Formula  Symmetry  Case  Functional  Result  experimental value
YMo2Fe5Co5 intermetallic  P-1  -  r²SCAN  shear modulus 61 GPa; Young's modulus 162 GPa  -
Ag2KPS4  I-42m  permittivity: HSE06  an optimally tuned hybrid with spin-orbit coupling and HSE06's permittivity  calculated band gap 2.91 eV  optical gap = 2.92 eV (at an unstated temperature, from a Tauc plot)